DFT results

* tetragonal Ba2Zn (space group I4/mmm, No. 139): PBEsol with the coupling to phonons Sommerfeld coefficient 13.75 mJ/(mol K²)
* hexagonal BaGa12O19 (barium hexagallate) (space group P6_3mc, No. 186): r²SCAN, of the electrons alone, at long wavelengths optical index n 1.984, birefringence 0.020
* monoclinic AlNbV2O9 (space group C2/m, No. 12): r²SCAN, of the electrons alone, at long wavelengths optical index n 2.294, birefringence 0.232
* trigonal CuZn4PS3 (space group P3m1, No. 156): a fit to the RPA's screening (on r²SCAN's bands) range-separation parameter of the model dielectric function 1.26 Å⁻¹
* PbLa2S4 (space group P2221): HSE06 with spin-orbit coupling theoretical band gap 2.2 eV
* monoclinic Na2InNpO6 (space group P2_1/c, No. 14): r2SCAN meta-GGA enthalpy of formation -2.3 eV per atom
* cubic PaFeSb (space group F-43m, No. 216): r2SCAN meta-GGA largest atom-resolved magnetic moment 0.77 Bohr magnetons, J_s 0.00 T
* tetragonal BaSrNb2O6 (space group P4/mmm, No. 123): r2SCAN meta-GGA enthalpy of formation -3.1 eV per atom
* hexagonal Mg6Cd2Ga (space group P-62m, No. 189): r2SCAN meta-GGA enthalpy of formation -0.1 eV per atom
* HfOS (space group P213): r2SCAN meta-GGA electron density-of-states effective mass 4.27 m_e, minimum directional electron effective mass 1.26 m_e, m*_e along the heaviest axis 1.26 m_e, vertical energy gap from the conduction band edge to the next band up 0.10 eV, hole DOS mass 2.49 m_e, hole effective mass in the lightest direction 1.28 m_e
* hexagonal NbNi6Al (space group P6_3/mmc, No. 194): r2SCAN meta-GGA net spin moment 0.0 μB/atom
* tetragonal YAg2 (space group I4/mmm, No. 139): DFT (PBEsol) phonon-limited resistivity along the most conductive direction at 300 K 10.17 μΩ·cm, ratio of the largest to the smallest principal resistivity 1.14, electron-phonon resistivity at 77 K in the Ziman approximation 2.03 μΩ·cm, relative temperature coefficient of the electron-phonon resistivity, d(ln ρ)/dT, at 300 K 0.35 % per K, τ_Drude(300 K) 22.1 fs, Drude plasma frequency ω_p from PBEsol 4.56 eV
* rhombohedral ScNiCu3Ag (space group R3m, No. 160): PET-OMat, quasi-harmonic to first order (on a structure that the potential relaxed and DFT didn't) orientationally averaged coefficient of linear thermal expansion α at 300 K from a machine-learned interatomic potential 15.7 ppm/°C, average coefficient of linear thermal expansion between 300 and 1000 K from a machine-learned interatomic potential 16.3 ppm/°C, Grüneisen parameter γ at 300 K (MLIP) 1.96, α_a(300 K) from a machine-learned interatomic potential 15.3 ppm/°C, α_b (300 K, MLIP) 15.3 ppm/°C, MLIP-predicted c-axis CTE at 300 K 16.4 ppm/°C
* hexagonal KZrS2 (space group P6_3/mmc, No. 194): r2SCAN meta-GGA net spin moment 0.0 μB/atom
* rhombohedral Bi2SnSe4 (space group R-3m, No. 166): r²SCAN+rVV10 volumetric mass density 7.11 g/cc, E_hull (compound itself excluded from the hull) 10 meV per atom, atomisation energy per atom 3.21 eV per atom
* cubic Cs2NiH6 (space group Fm-3m, No. 225): r²SCAN+rVV10 net spin moment 0.0 μB/atom
* cubic Cs2NaLuF6 (space group Fm-3m, No. 225): r2SCAN meta-GGA volumetric mass density 5.32 g/cc, E_hull (compound itself excluded from the hull) -32 meV per atom, atomisation energy per atom 4.79 eV per atom
* hexagonal SrPdAg4 (space group P-6m2, No. 187): r2SCAN meta-GGA theoretical band gap 0.0 eV
* monoclinic LiBr3·H2O (space group Cm, No. 8): r2SCAN meta-GGA ε_∞ 3.24
* rhombohedral Li2Ti(BO3)2 (space group R-3, No. 148): HSE06 hybrid DFT theoretical direct gap E_g^dir 5.03 eV, volumetric mass density 3.03 g/cc, E_hull (compound itself excluded from the hull) 40 meV per atom
* HfH3 (space group P63/mmc): r2SCAN meta-GGA enthalpy of formation -0.4 eV per atom
* TmIr3B2 (space group P6/mmm): r²SCAN, quasi-harmonic to first order r²SCAN linear thermal expansion coefficient α_c at 300 K 15.9 ppm/°C
* monoclinic Sn(OH)2 (space group C2/c, No. 15): HSE06 hybrid DFT theoretical band gap 2.4 eV
* cubic caesium perchlorate: r2SCAN meta-GGA mean atomic volume 21 A^3/atom; vs experiment: volume = 21.01 Å³/atom (diffraction)
* Sr2Lu5As5 (space group I4/mmm): r²SCAN+rVV10 net spin moment 0.0 μB/atom
* monoclinic Sb2AsS2 (space group C2/m, No. 12): optB86b-vdW enthalpy of formation -0.2 eV per atom
* hexagonal LaGa2 (space group P6/mmm, No. 191): r2SCAN meta-GGA net spin moment 0.0 μB/atom
* trigonal ordered BiBr1.5Cl1.5 (space group P-3, No. 147): G0W0 from r²SCAN, before the exciton one-shot GW bandgap before subtracting the exciton binding energy 4.76 eV
* hexagonal Zr3Ru3SbAs2 (space group P-62m, No. 189): r2SCAN meta-GGA enthalpy of formation -0.9 eV per atom
* orthorhombic CaBN (space group Cmcm, No. 63): anisotropic Eliashberg theory in PBEsol superconducting critical temperature T_c (anisotropic Migdal–Eliashberg) 0.6 K
* gamma-eucryptite (LiAlSiO4) (space group Pc): r2SCAN meta-GGA net spin moment 0.0 μB/atom
* hexagonal CsNb2ReSe6 (space group P-6, No. 174): r²SCAN+rVV10 net spin moment 0.0 μB/atom